compound; space group; case; theory; band-gap energy calculated with the Perdew–Burke–Ernzerhof functional [eV]; observed
rock-salt HfN; Fm-3m; compare: structure; PBE; 0.00; band gap = 0 eV (a metal, no gap)
ZrBe2; P6/mmm, hexagonal; compare: mixture; PBE; 0.00; -